DFT results

1. cesium yttrium mercury selenide (CsYHgSe3) [Cmcm], +2% (001) biaxial strain: DFT-r2SCAN lattice constant a 4.358 Å, lattice constant b 16.47 Å, lattice constant c 11.06 Å, density 5.514 g/cm³, mean distance to the nearest neighbour 2.875 Å, shortest distance from Hg to its first shell of neighbours 2.598 Å [expt.: CsYHgSe3 (Cmcm): a = 4.223, b = 15.839, c = 10.997 Å (153 K, diffraction, on the paper's own axes); unstrained CsYHgSe3 (orthorhombic, Cmcm): density 5.954 g/cm³ (single crystal, 153 K, calculated from X-ray cell)]